formula, space group, case, functional, remark, result, observed
In2PI, P-6m2, -, DFT (PBEsol), -, calculated bandgap 0.34 eV, -
ordered Zr0.25Ti0.75Si0.5Ge0.5, Pmm2, -, DFT (LDA), -, mean atomic volume 15.5 Å3/atom, -
bcc gold, -, -, r2SCAN+D3(BJ), -, mean atomic volume 17.5 Å3/atom, "Au (Fm-3m): volume 16.88 Å³/atom (293 K, diffraction)"
GaAlNAs, P3m1, +2.4% axial strain in the [11-20] direction, DFT (PBEsol), -, mean strain normal to the load axis -0.674 %, -
sodium monoxide, Pnma, -, HSEsol, -, calculated bandgap 3.14 eV, -
smithsonite (ZnCO3), R-3c, +1.5% biaxial strain in the (10-10) plane, DFT (PBE), -, cell parameter along the c axis 15.47 Å; D_calc 4.187 g/cm^3; average nearest-neighbour interatomic distance 1.463 Å; minimum distance from Zn to its nearest neighbors 2.125 Å; longest Zn–X distance (X = first-shell neighbor) 2.188 Å; lattice strain perpendicular to the (10-10) planes -1.125 %, "unstrained ZnCO3 (R-3c): density 4.4 g/cm³ (298 K); unstrained ZnCO3 (calcite type (smithsonite), R-3c): a = 4.653, c = 15.025 Å (299 K, X-ray diffraction)"
ordered W0.25Mo0.75S2, P-6m2, -, GFN1-xTB (tight binding), doubtful: it relaxed to a cell whose proportions differ from the given one's by over 8%, mean atomic volume 17.6 Å3/atom, -
Mo6AlGe, Pm-3, -, PET-MAD-S 1.6 (machine-learned potential), -, mean atomic volume 15.1 Å3/atom, -